We ran r²SCAN on LaAl4 (I4/mmm) and found that its ab-plane electron-phonon resistivity at 300 K is 25.58 μΩ-cm, its c-axis ρe-ph at 300 K is 20.23 μΩ-cm, its λe-ph is 0.535 and its electronic MFP λe (T = 300 K) is 6.421 nm.

When TaMoCN (P3m1) is calculated with AM05, the electronic DOS in a window of about ±0.2 eV centered on the Fermi energy is 0.259 states/eV per atom and the mean carrier speed at the Fermi energy is 3.739 10⁵ m/s.

When fluorite-type PtGa2 (Fm-3m) (+2.25% shear strain between [110] and [001]) is calculated with PET-OMat-S (machine-learned potential) (remark: without LO-TO splitting), the highest Γ-point phonon frequency is 152 1/cm.

When Cu2InScO4 (R-3m) is calculated with GGA-PBEsol, the me* is 0.49 m_e.

We ran r²SCAN on alpha′-Ag3In (Pm-3m) (-0.5% biaxial strain in the (001) plane) and found that its product of resistivity and electron mean free path along the c direction is 9.351 10⁻¹⁶ Ω m².

We ran PBE+D3(BJ) on 2H-tin disulfide ((0001) in-plane biaxial strain of +1%) and found that its directional harmonic mean hole mass ⟨1/mh*⟩⁻¹ is 0.461 m_e, its Hill shear modulus is 23.11 GPa, its E_Hill is 56.86 GPa, its elastic modulus C11 is 119.2 GPa and its elastic modulus C12 is 30.64 GPa.

In the lab, unstrained SiC (6-layer polytype, P63mc) shows a volume of 10.36 Å³/atom (diffraction). When moissanite-6H (silicon carbide) (uniaxially strained by +3% along [0001]) is calculated with PET-OMat-S (machine-learned potential), the cell volume per atom is 10.8 A^3/atom.

We ran PET-OMAD-S (machine-learned potential) on D022 TlPd3 and found that its elastic modulus C44 is 72.38 GPa, its Voigt-Reuss-Hill Poisson ratio ν_VRH is 0.367, its polycrystalline longitudinal sound velocity is 3.991 km/s, its speed of sound (shear waves, polycrystal) is 1.827 km/s and its Debye temperature from elastic wave velocities is 242.8 K.